Experiment gives C4H3BrN2 (P21/c) a = 6.137 Å (single crystal, 193 K, single-crystal X-ray diffraction, on the paper's own axes). r2SCAN+D3(BJ) gives C4H3BrN2 (P2_1/c, no. 14) (under an applied pressure of 4 GPa) a cell length a of 5.894 angstrom, a b lattice parameter of 11.76 angstrom, a c of 6.378 angstrom, a D_calc of 2.612 g/cm3, an average nearest-neighbour interatomic distance of 1.240 angstrom and a distance from nitrogen to the closest atom in its first coordination shell of 1.327 angstrom.

LDA gives CaInZnSi2 (I-4m2) a ΔHf of -0.15 eV atom⁻¹.

r2SCAN predicts that Cu2InTe4Y (P2/m, no. 10) has a ΔHf of -0.62 eV atom⁻¹.

PET-OMAD-S (machine-learned potential) gives SbTe (Fm-3m, no. 225) a cell volume per atom of 30.1 Å³/atom.

r2SCAN predicts that MgPPt5 (P4/mmm, no. 123) has a calculated band gap of 0.00 eV.

LDA gives platinum ditelluride (P6_3mc, no. 186) (remark: doubtful: it includes the strain energy of another functional's geometry) an energy relative to the 1T phase of 35.27 meV per atom.

HSE06+D3 predicts that HfSe12Zr3 (Cm, no. 8) has a calculated band gap of 1.16 eV.

Experimentally, unstrained BaS (Fm-3m) has a volume of 32.58 Å³/atom (diffraction). mBEEF gives rock-salt barium sulphide ((111) in-plane biaxial strain of +0.8%) a cell volume per atom of 33.8 Å³/atom.